Calculated properties

Q: What does r²SCAN give for RbSTl (P3m1)?
A: The lattice constant a is 4.338 Å, the lattice constant c is 6.360 Å, the density is 5.157 g/cm³ and the mean distance to the nearest neighbour is 2.987 Å.

Task: estimate the r²SCAN result for AsNi5Si (P4/mmm) (+0.5% uniaxial strain parallel to [001]).
Answer: lattice constant a 3.575 Å, lattice constant c 6.341 Å, density 8.123 g/cm³, mean distance to the nearest neighbour 2.371 Å, shortest distance from Ni to its first shell of neighbours 2.346 Å and longest distance from Ni to its first shell of neighbours 2.528 Å

Task: estimate the HSE06 result for CoMnSe4Zn2 (P-42m) (-0.75% uniaxial strain parallel to [001]).
Answer: lattice constant a 5.806 Å, lattice constant c 5.740 Å, density 4.810 g/cm³, mean distance to the nearest neighbour 2.516 Å, shortest distance from Se to its first shell of neighbours 2.506 Å and longest distance from Se to its first shell of neighbours 2.545 Å

Task: estimate the r²SCAN result for BaLaO6Ti2 (P4/mmm).
Answer: lattice constant a 3.970 Å, lattice constant c 7.905 Å, density 6.237 g/cm³ and mean distance to the nearest neighbour 2.132 Å

Task: estimate the r²SCAN result for Al3Au5PdZr3 (Imm2).
Answer: lattice constant a 4.566 Å, lattice constant b 13.97 Å, lattice constant c 6.709 Å, density 11.22 g/cm³ and mean distance to the nearest neighbour 2.778 Å

Task: estimate the r²SCAN result for hcp Ag (P63/mmc) (ε_biax = -1% in the (11-20) plane) (remark: doubtful: the k-mesh, or the interpolation on it, may be too coarse).
Answer: lattice constant a 2.874 Å and lattice constant c 4.748 Å
When unstrained Ag (P63/mmc) is measured, a = 2.93, c = 4.79 Å (diffraction).

Task: estimate the r²SCAN result for TlCu2InCl6 (R-3).
Answer: lattice constant a 6.671 Å, lattice constant c 21.57 Å, density 3.949 g/cm³, mean distance to the nearest neighbour 2.355 Å and mean distance from Cu to its 3 nearest neighbours 2.226 Å

Q: What does r²SCAN give for CeFeGe3 (I4mm) (-2% uniaxial strain along [001])?
A: The lattice constant a is 4.285 Å, the lattice constant c is 9.691 Å, the density is 7.724 g/cm³, the mean distance to the nearest neighbour is 2.432 Å, the shortest distance from Ge to its first shell of neighbours is 2.227 Å and the longest distance from Ge to its first shell of neighbours is 2.313 Å.
Measurements on unstrained CeFeGe3 (I4mm) find a = 4.332, c = 9.955 Å.

Task: estimate the r²SCAN result for FeNiPt2 (P4/mmm) (ε_biax = +0.5% in the (001) plane).
Answer: lattice constant a 3.874 Å, lattice constant c 3.619 Å, density 15.43 g/cm³, mean distance to the nearest neighbour 2.651 Å, shortest distance from Fe to its first shell of neighbours 2.651 Å and longest distance from Fe to its first shell of neighbours 2.739 Å
In the lab, unstrained FeNiPt2 (ferronickelplatinum, P4/mmm) shows a = 3.871, c = 3.635 Å and a density of 15.39 g/cm³ (calculated from X-ray cell).

Task: estimate the r²SCAN result for TaNbInC (P-3m1).
Answer: lattice constant a 3.166 Å, lattice constant c 14.45 Å, density 10.61 g/cm³ and mean distance to the nearest neighbour 2.396 Å

Task: estimate the r²SCAN result for B5P3Sb2 (R3m).
Answer: lattice constant a 3.422 Å, lattice constant c 41.97 Å, density 4.571 g/cm³, mean distance to the nearest neighbour 2.025 Å, shortest distance from Sb to its first shell of neighbours 2.155 Å and longest distance from Sb to its first shell of neighbours 2.294 Å

Q: What does r²SCAN give for MgPd2Sb (Immm)?
A: The lattice constant a is 4.589 Å, the lattice constant b is 4.602 Å, the lattice constant c is 6.473 Å, the density is 8.719 g/cm³, the mean distance to the nearest neighbour is 2.807 Å and the mean distance from Pd to its 8 nearest neighbours is 2.810 Å.

Task: estimate the r²SCAN result for Br4Cs3Fr (Cmmm).
Answer: lattice constant a 10.40 Å, lattice constant b 14.71 Å, lattice constant c 5.201 Å, density 3.927 g/cm³ and mean distance to the nearest neighbour 3.663 Å

Task: estimate the HSE06 result for BaCa2O2S2Sr (P3m1).
Answer: lattice constant a 4.177 Å, lattice constant c 13.03 Å, density 3.384 g/cm³ and mean distance to the nearest neighbour 2.391 Å

Q: What does r²SCAN give for AgAs2AuBa2 (P-6m2)?
A: The lattice constant a is 4.599 Å, the lattice constant c is 9.071 Å, the density is 7.290 g/cm³ and the mean distance to the nearest neighbour is 2.933 Å.

Task: estimate the r²SCAN result for CuBiZrS4 (Imma) (at 2 GPa).
Answer: lattice constant a 7.458 Å, lattice constant b 7.527 Å, lattice constant c 10.84 Å, density 5.369 g/cm³, mean distance to the nearest neighbour 2.412 Å and shortest distance from Zr to its first shell of neighbours 2.551 Å

Task: estimate the r²SCAN result for Co3Ni (Pm-3m).
Answer: lattice constant a 3.498 Å, density 9.138 g/cm³, mean distance to the nearest neighbour 2.473 Å, shortest distance from Co to its first shell of neighbours 2.473 Å and longest distance from Co to its first shell of neighbours 2.473 Å

Task: estimate the rVV10 result for Hf2S3Se3Sn (P3m1).
Answer: lattice constant a 3.755 Å, lattice constant c 18.06 Å, density 6.090 g/cm³ and mean distance to the nearest neighbour 2.648 Å

Task: estimate the r²SCAN result for β-MoNi4.
Answer: lattice constant a 5.671 Å, lattice constant c 3.521 Å, density 9.698 g/cm³ and mean distance to the nearest neighbour 2.507 Å
As measured, it has a = 5.72, c = 3.56 Å (D1a).

Q: What does r²SCAN give for AgLiNaSb (P63mc) (ε_biax = +0.5% in the (0001) plane)?
A: The lattice constant a is 4.832 Å, the lattice constant c is 8.779 Å, the density is 4.857 g/cm³, the mean distance to the nearest neighbour is 2.870 Å, the shortest distance from Na to its first shell of neighbours is 2.900 Å and the longest distance from Na to its first shell of neighbours is 3.698 Å.

Q: What does HSE06 give for GeSi3Sn2 (P3m1) (ε_biax = -1.5% in the (0001) plane)?
A: The lattice constant a is 4.077 Å, the lattice constant c is 10.22 Å, the density is 4.451 g/cm³, the mean distance to the nearest neighbour is 2.460 Å, the shortest distance from Ge to its first shell of neighbours is 2.471 Å and the longest distance from Ge to its first shell of neighbours is 2.651 Å.

Q: What does r²SCAN give for Al3B4N7 (R3m)?
A: The lattice constant a is 2.810 Å, the lattice constant c is 48.25 Å, the density is 3.356 g/cm³, the mean distance to the nearest neighbour is 1.619 Å, the shortest distance from Al to its first shell of neighbours is 1.786 Å and the longest distance from Al to its first shell of neighbours is 1.873 Å.

Task: estimate the r²SCAN result for L12 NbRh3.
Answer: lattice constant a 3.866 Å, density 11.54 g/cm³, mean distance to the nearest neighbour 2.734 Å, shortest distance from Rh to its first shell of neighbours 2.734 Å and longest distance from Rh to its first shell of neighbours 2.734 Å
Measurements on it find a = 3.865 Å (L1_2).

Task: estimate the HSE06 result for AlO4W (C2/m) (ε_biax = +1% in the (010) plane).
Answer: lattice constant a 9.187 Å, lattice constant b 5.675 Å, lattice constant c 4.598 Å, density 7.621 g/cm³, mean distance to the nearest neighbour 1.912 Å and shortest distance from W to its first shell of neighbours 1.913 Å
Measurements on AlO4W (C2/m) find a = 9.069, b = 5.705, c = 4.541 Å (X-ray diffraction, on the paper's own axes). Measurements on unstrained AlO4W (C2/m) find a density of 7.69 g/cm³ (single crystal).